Calculated properties

crystal  space group  case  experiment  theory  result
Ge₆SSeTe₄  P3m1, #156  (0001) plane strained biaxially by -1%  -  rSCAN  calculated minimum direct energy gap 0.756 eV
Bi₂O₂Se  I4/mmm, #139  (100) plane strained biaxially by +1%  -  WC  calculated minimum direct energy gap 1.252 eV
β-cristobalite SiO₂  I4̄2d, #122  sheared by +2.4% between the [110] and [001] axes  unstrained SiO2 (P42/mnm): optical gap = 8.75 eV (single crystal, 290 K, optical absorption threshold)  MS2  calculated minimum direct energy gap 6.230 eV
GeBi₂Te₄  R3̄m, #166  uniaxial [11̄00] strain of -2.4%  unstrained GeBi2Te4 (R-3m): band gap = 0.2 eV  HSE06  calculated minimum direct energy gap 1.028 eV
AgGaS₂  P3m1, #156  -  AgGaS2 (chalcopyrite, I-42d): band gap = 2.64 eV (298 K, direct)  HSE06  calculated minimum direct energy gap 2.118 eV
HfGeO₄  Pmn2₁, #31  -  -  HSE06  calculated minimum direct energy gap 3.956 eV
ZrTiHf₂O₈  Immm, #71  -  -  TASK  calculated minimum direct energy gap 3.516 eV
Cd₃Ga₃Te₂SeI₃  P31m, #157  -  -  MS-PBEl  calculated minimum direct energy gap 1.198 eV
KNaMg2Bi2  P4mm  -  -  HSE06  calculated minimum direct energy gap 0.686 eV; hole conductivity effective mass (directional harmonic mean) 0.164 m0; polycrystalline shear modulus in the Voigt-Reuss-Hill approximation 12.31 GPa; Hill-averaged Young's modulus 31.04 GPa; elastic constant C11 55.41 GPa; elastic constant C12 6.67 GPa
cinnabar (HgS)  P3221  +1.5% shear strain between [0001] and [1-100]  unstrained HgS (hexagonal, P3121): band gap = 2.0 eV (300 K)  HSE06+D3  calculated minimum direct energy gap 2.599 eV; strain energy 0.258 meV atom⁻¹; shear stress 0.219 GPa
PbCl₄  C2/c, #15  under an applied pressure of 1.5 GPa  -  evGW@r2SCAN  calculated minimum direct energy gap 4.070 eV
SrZn₂F₆  C2/m, #12  (001) plane strained biaxially by +1.2%  -  DD-r2SCANH  calculated minimum direct energy gap 10.96 eV
Ba2AgAs  R-3m  -  -  HSE06  calculated minimum direct energy gap 1.336 eV; hole conductivity effective mass (directional harmonic mean) 1.341 m0; polycrystalline shear modulus in the Voigt-Reuss-Hill approximation 11.38 GPa; Hill-averaged Young's modulus 28.54 GPa; elastic constant C11 40.22 GPa; elastic constant C12 12.22 GPa
CaTi2O4-type MgAl₂O₄  -  uniaxial [001] strain of +1%  -  HSE06  calculated minimum direct energy gap 7.034 eV
Na₃As  Pm3̄m, #221  -  -  PBEsol+D3(BJ)  calculated minimum direct energy gap 0.650 eV
rhombohedral KNbO₃  -  (112̄0) plane strained biaxially by +1.6%  -  HSE06  calculated minimum direct energy gap 4.635 eV